At the r2SCAN level, NbAg3SeTe3 [R3m] shows a formation energy from the elements of -0.3 eV atom⁻¹.
According to HSE06, B1 zinc monoselenide (+1% biaxial strain in the (001) plane) has a lowest Γ-point phonon frequency excluding acoustic modes (imaginary reported as negative) of -48.83 cm^-1.
According to r²SCAN-L, ZrVC [Cmmm] has a DOS within ~0.2 eV of EF of 0.671 states/eV per atom.
According to r2SCAN, CsRbBi2S4 [C2] (+3.6% shear strain between [100] and [010]) has a computed bandgap of 2.1 eV.
At the PET-OMAD-S (machine-learned potential) level, AlInScN3 [P3m1] (remark: without LO-TO splitting) shows a highest optical phonon frequency at Γ of 665 cm^-1.
At the MN15-L level, GaAl3N2Bi2 [Cmm2] shows a DOS within ~0.2 eV of EF of 0.216 states/eV per atom.
According to PBEsol, Al2GaSb3 [Immm] has a computed bandgap of 0.0 eV.
According to PBEsol, In2Ag3I5 [C2/m] has a transverse sound velocity vt of the polycrystalline aggregate of 1.163 km s⁻¹ and a Debye temperature from elastic constants of 124.5 K.
According to rev-vdW-DF2, SrAs3 [C2/m] (remark: doubtful: it includes the strain energy of another functional's geometry) has a formation energy from the elements of -0.6 eV atom⁻¹.
According to PBEsol, LiRu2W [Fm-3m] (on the lattice of WRu2Zn) has a computed bandgap of 0.0 eV.
According to PBEsol, SnYMg2N [P4/mmm] has a (ρλ)_ab of 86.76 10⁻¹⁶ Ω m², an out-of-plane (c-axis) ρλ product of 186.7 10⁻¹⁶ Ω m², a ν_VRH of 0.195, a polycrystalline longitudinal sound velocity of 5.976 km s⁻¹, a transverse sound velocity vt of the polycrystalline aggregate of 3.678 km s⁻¹ and a Debye temperature from elastic constants of 459.5 K.
At the r²SCAN+rVV10 level, magnesium titanium trioxide perovskite [Pnma] shows a formation energy from the elements of -3.2 eV atom⁻¹. When MgTiO3 (geikielite, rhombohedral, R-3) is measured, the formation enthalpy is -3.2601 eV/atom (298 K).
According to HSE06, BeAl2Te3Se [P1] (+3% uniaxial strain along [100]) has a computed bandgap of 2.5 eV.
According to r2SCAN, NiSi2P3 [Imm2] (+3% uniaxial strain along [100]) has a first-shell P bond distance (max.) of 2.282 Å and a mean strain normal to the load axis of -0.770 %.
At the r2SCAN level, AlGa2AsSb2 [P3m1] shows a lowest Γ-point phonon frequency excluding acoustic modes (imaginary reported as negative) of 47.37 cm^-1.
According to r2SCAN, C15 Ni2Zr has a ρ of 8.385 g/cc, a mean distance to the closest neighbouring atom of 2.585 Å, a lattice parameter a of 6.914 Å and a ⟨dNN⟩ (Zr site, 16-fold coordination) of 2.898 Å. Experiment gives it a = 6.925 Å (diffraction).
At the HSEsol level, PdFeScZr [I4/mmm] (remark: doubtful) shows an average volume per atom of 17 Å3/atom.
At the B3PW91 level, CuInSSe [I212121] (-0.75% uniaxial strain along [001]) shows a computed bandgap of 1.3 eV. When unstrained CuInSSe (alloy, I-42d) is measured, the band gap is 1.2 eV.
At the HSE06 level, ScRbTe2 [R-3m] (+1% uniaxial strain along [1-100], other dimensions held) shows a computed bandgap of 1.7 eV.
At the r2SCAN level, Be5MgS2Te4 [P3m1] (-3% uniaxial strain along [0001]) shows an average volume per atom of 21 Å3/atom.
At the r2SCAN level, Mo2Ti [Cmcm] shows a lowest Γ-point phonon frequency excluding acoustic modes (imaginary reported as negative) of 154.4 cm^-1.
According to PBEsol, WScO4 [Cmmm] has a lowest Γ-point phonon frequency excluding acoustic modes (imaginary reported as negative) of 115.1 cm^-1.
According to MACE-MPA-0+D3(BJ) (machine-learned potential), tetraarsenic triselenide [R-3m] has a Hill shear modulus of 24.67 GPa, an aggregate Young's modulus Y (VRH) of 64.17 GPa, a C11 of 109.9 GPa, a C12 of 41.07 GPa, a C13 of 41.28 GPa and a C33 of 52.11 GPa.
According to vdW-DF, InAl2Co6Hf3 [Immm] has a net spin moment of 0.2 μ_B/atom.
At the PBEsol level, V3N [P6322] shows an average volume per atom of 11 Å3/atom.
According to PET-MAD-S 1.6 (machine-learned potential), AlIn3S2Se4 [Cm] (on the lattice of AlGa3S2Se4) (remark: without LO-TO splitting) has a highest optical phonon frequency at Γ of 491 cm^-1.
At the rVV10 level, AlIn3Sb2As2 [C2] (remark: doubtful: it includes the strain energy of another functional's geometry) shows a formation energy from the elements of -0.2 eV atom⁻¹.
According to HISS, GaAlIn2Te4 [I-42m] has a computed minimum direct band gap of 0.380 eV.
At the PBEsol+DMFT level, PbRhZrLi [F-43m] shows a largest long-lived d-shell local moment in the paramagnetic state of 0.000 μ_B and a maximum instantaneous local moment of a d shell of 1.186 μ_B.
At the LDA level, HfMnAu4 [P4/mmm] (at 4 GPa) shows a DOS within ~0.2 eV of EF of 0.432 states/eV per atom, a spin polarization P close to the Fermi level of 18.77 % and a maximum spin magnetic moment on a single atom of 3.727 μ_B.
At the B1WC level, Au2In2TeSe3 [C2] shows a computed minimum direct band gap of 1.517 eV.
According to DD-RSH-CAM, orthorhombic beryllium silicon nitride [Pna21] (-1.6% biaxial strain in the (001) plane) has a computed minimum direct band gap of 7.704 eV.